compound; space group; theory; result; measured
hafnium titanate (HfTiO4); P2/c, monoclinic; DFT-r2SCAN; "dν/dP of the highest-wavenumber mode 3.5 cm-1/GPa; mode Grüneisen parameter γ(ω_max) 0.79; bulk modulus (K) 179 GPa"; HfTiO4 (columbite-type (alpha-PbO2), disordered cations, Pbcn): bulk modulus = 147 GPa (ceramic, 300 K, high-pressure x-ray diffraction)
gallium monotelluride (GaTe); R3m, rhombohedral; r2SCAN+rVV10; "dν/dP of the highest-wavenumber mode 5.5 cm-1/GPa; mode Grüneisen parameter γ(ω_max) 0.43; lowest mode Grüneisen parameter γ_i, excluding modes below 50 cm-1 0.27; bulk modulus (K) 22 GPa"; GaTe (C2/m): bulk modulus = 30 GPa (lattice constants under pressure)
Ca3IrO6; R-3, rhombohedral; DFT-r2SCAN; "dν/dP of the highest-wavenumber mode 5.7 cm-1/GPa; mode Grüneisen parameter γ(ω_max) 0.89; lowest mode Grüneisen parameter γ_i, excluding modes below 50 cm-1 -0.7; bulk modulus (K) 115 GPa"; -
orthorhombic zinc germanium dinitride; -; DFT-r2SCAN; "dν/dP of the highest-wavenumber mode 4.8 cm-1/GPa; mode Grüneisen parameter γ(ω_max) 1.14; lowest mode Grüneisen parameter γ_i, excluding modes below 50 cm-1 -0.1; bulk modulus (K) 186 GPa"; -